r2SCAN+rVV10 predicts that NaFePdF6 (P312) has a theoretical density of 4.52 g/cm3 and a crystal binding energy relative to isolated atoms of 4.08 eV per atom.
DFT-HSE06 gives LaAgZnAs2 (P3m1) a calculated minimum direct band gap of 0.82 eV.
DFT-r2SCAN predicts that LaBiSb4 (P21/m) has a bulk modulus B0 of 41 GPa.
r2SCAN+rVV10 gives PbBiO2Br (I4mm) a net magnetic moment μ of 0.00 Bohr magnetons per atom.
r2SCAN+U predicts that NaCoF3 (P21/c) has a maximum local magnetic moment of 2.64 μB, a magnetic polarization J of 0.00 T and an energy change from FM to the most stable non-FM ordering of -31 meV per magnetic atom. As measured, NaCoF3 (Pnma) has an ordered moment of 2.89 μB (for Co, at 4 K, by neutron diffraction, on a powder).
DFT-r2SCAN predicts that PdSn (Fm-3m) has a calculated band gap of 0.00 eV. Experiment gives PdSn (B31, Pnma) a band gap of 0 eV (a metal, no gap).
HSEsol predicts that NaAu3Te2 (P-3m1) has an atomic volume of 30.1 Å3/atom.
r2SCAN+rVV10 gives Nb3SbTe3 (P63/m) a net magnetic moment μ of 0.00 Bohr magnetons per atom.
DFT-r2SCAN gives Pb2YSbO6 (C2/c) a formation enthalpy of -2.07 eV per atom.
DFT-r2SCAN predicts that AgBe2C (P-3m1) has an atomic volume of 10.0 Å3/atom.
r2SCAN+U gives Mn5VO8 (P-1) a theoretical density of 4.81 g/cm3 and a formation energy ΔEcp relative to the most competing phases of 15 meV atom⁻¹.
DFT-r2SCAN gives Li2Po (Fm-3m) an electronic part of the relative permittivity at the r²SCAN level of 5.29.
DFT-r2SCAN predicts that Ba3LaRu2O9 (P63/mmc) has a net magnetic moment μ of 0.00 Bohr magnetons per atom.
r2SCANh predicts that MnO2 (I41/amd) has a calculated band gap of 1.58 eV. When MnO2 (P42/mnm) is measured, the band gap is 0.26 eV (powder).
DFT-PBE predicts that La2CuScS5 (Cmc21) (non-spin-polarized) has an atomic volume of 21.2 Å3/atom.
PBE force theorem predicts that inverse spinel Mn2FeO4 (Imma) (transition: Curie) has a Curie-Weiss temperature ΘCW from force-theorem exchange parameters of -1402 K.
DFT-r2SCAN predicts that MnCl3 (Fddd) has an atomic volume of 24.2 Å3/atom.
r2SCAN+rVV10 gives rhombohedral Sb a net magnetic moment μ of 0.00 Bohr magnetons per atom.
DFT-r2SCAN predicts that Gd2Lu3Pb3 (P63/mcm) has a net magnetic moment μ of 0.00 Bohr magnetons per atom.
DFT-r2SCAN gives PdPS (Cmc21) a formation enthalpy of -0.48 eV per atom.
r2SCAN+rVV10 gives Tl2CaGeTe4 (I-42m) a net magnetic moment μ of 0.00 Bohr magnetons per atom.
r2SCAN+rVV10 predicts that SiS2-type BeCl2 has a theoretical density of 2.04 g/cm3 and a crystal binding energy relative to isolated atoms of 3.86 eV per atom. As measured, it has a density of 1.9 g/cm³ (orthorhombic, 298 K). As measured, BeCl2 (phase not stated) has a cohesive energy of 3.66 eV per atom (heats of formation).
PBEsol, quasi-harmonic to first order predicts that hexagonal elpasolite Cs2NaAlF6 (R-3m) has an average linear thermal expansion coefficient at room temperature (PBEsol) of 32.6 10⁻⁶/K and a mode-averaged Grüneisen parameter at room temperature calculated with the PBEsol functional of 1.61.
DFT-r2SCAN gives KNiPt4Si3 (Cmcm) a theoretical density of 10.59 g/cm3, a crystal binding energy relative to isolated atoms of 5.35 eV per atom and a total DOS at the Fermi energy of 0.32 per eV per atom.
DFT-HSE06 gives AgCuSe (C2/m) a calculated band gap of 0.00 eV.
DFT-r2SCAN predicts that LaAuS2 (P21/c) has a theoretical density of 7.17 g/cm3, a formation energy ΔEcp relative to the most competing phases of 7 meV atom⁻¹ and a crystal binding energy relative to isolated atoms of 4.92 eV per atom.
r2SCAN+rVV10 gives LaBe13 (Fm-3c) a net magnetic moment μ of 0.00 Bohr magnetons per atom.
DFT-r2SCAN gives NaZnN (P63/mmc) a formation enthalpy of -0.11 eV per atom.
r2SCAN+rVV10 predicts that KCu4Br5 (I-4) has a formation enthalpy of -0.59 eV per atom.
DFT-r2SCAN gives Cs3Nb4S8 (P-6) an atomic volume of 23.8 Å3/atom.
DFT-HSE06 gives Li5CuS3 (Imm2) an atomic volume of 14.9 Å3/atom.
DFT-HSE06 predicts that RbOH (Cmc21) has a calculated band gap of 5.17 eV.